Calculated properties

According to MACE-MPA-0+D3(BJ) (machine-learned potential), an atomically thin sheet of tungsten sulfide WS₂ (+1% uniaxial strain in its plane, at right angles to a shortest lattice vector) (remark: without LO-TO splitting) has a highest zone-center phonon frequency of 426 cm-1. At the PET-OMAD-S (machine-learned potential) level, MgAg2Cd (Fm-3m) shows a volume of 17.8 Å³/atom. Experiment gives it a volume of 18.29 Å³/atom (diffraction). According to SCAN, inverse Heusler Mn2CoGe (F-43m) (-0.5% uniaxial strain along [001]) (remark: doubtful) has a calculated band gap of 0.00 eV. At the GGA-PBEsol level, NiSi2 (Fm-3m) (+1.5% biaxial strain in the (001) plane) shows a volume of 13.2 Å³/atom. Experimentally, unstrained NiSi2 (Fm-3m) has a volume of 13.17 Å³/atom (diffraction). At the GGA-PBEsol level, the indium phosphide InP (R-3m, rhombohedral) shows a shear modulus (Hill average) of 30.96 GPa, a Young's modulus (Hill average) of 79.14 GPa, an elastic constant C11 of 103.3 GPa, an elastic constant C12 of 38.25 GPa and an elastic constant C13 of 28.24 GPa. When InP (zincblende, F-43m) is measured, the shear modulus is 36.5 GPa (isotropic polycrystal average) and the Young's modulus is 93.8 GPa (isotropic polycrystal average). At the vdW-DF-C09 level, ordered NbS₁.₅Se₀.₅ (P-3m1, trigonal) (P-3m1 order with 20% unlike pairs) shows a calculated band gap of 0.00 eV. At the GGA-PBEsol level, CoNiCu₂ intermetallic (Imm2, orthorhombic) (-1.5% uniaxial strain along [001]) shows a density of states within about 0.2 eV of the Fermi level of 1.054 states/eV per atom, a mean Fermi velocity of 2.491 10⁵ m/s, a spin polarisation near the Fermi level of -66.67 %, a largest spin moment on one atom of 1.580 μB, an energy relative to the unstrained cell of 1.973 meV/atom and a uniaxial stress, positive in tension of -3.705 GPa. According to LDA, Se (Pmma, orthorhombic) (-1.5% biaxial strain in the (001) plane) has a density of states within about 0.2 eV of the Fermi level of 0.426 states/eV per atom and a mean Fermi velocity of 10.26 10⁵ m/s. According to GGA-PBE, CoNiC2O6 (R-3) has a largest spin moment on one atom of 2.568 μB. At the Tersoff (force field) level, ordered Si₀.₁₂₅Ge₀.₈₇₅ (Amm2, orthorhombic) (+2.4% shear strain between [100] and [010]) shows an energy relative to the unstrained cell of 1.831 meV/atom and a shear stress of 1.094 GPa. According to PBE+U, cubic Mn₇PbO₁₂ has a formation energy of -1.92 eV/atom. According to GGA-PBEsol, α-Ga₄GeO₈ has a volume of 10.9 Å³/atom. Experimentally, it has a volume of 10.84 Å³/atom (diffraction). At the PET-MAD-S 1.6 (machine-learned potential) level, the tantalum arsenide TaAs₂ (I4/mmm, tetragonal) shows a bulk modulus of 128 GPa. At the PBE0@PBE level, zinc-blende GaAs (F-43m) (-2% biaxial strain in the (001) plane) shows a calculated smallest direct gap of 1.546 eV. Measurements on unstrained GaAs (ZnS type, F-43m) find a band gap of 1.35 eV (298 K). At the GGA-PBE level, HfNbCN (P21/m) shows a density of states within about 0.4 eV of the Fermi level of 0.328 states/eV per atom. At the LDA level, InGaO3 (Cm) (remark: doubtful) shows a hole mass (harmonic mean over directions) of 4.074 m_e.